DFT results

- tetragonal SrC₂, (100) biaxial strain, ε = +1%: PET-OMat-S (machine-learned potential) volume 19.5 Å³/atom [measured: unstrained SrC2 (I4/mmm): volume 19.09 Å³/atom (diffraction)]
- TiCoIrSn [I4̄m2]: SevenNet-0 (machine-learned potential) (remark: doubtful: it relaxed to a cell whose proportions differ from the given one's by over 8%) formation energy -0.49 eV/atom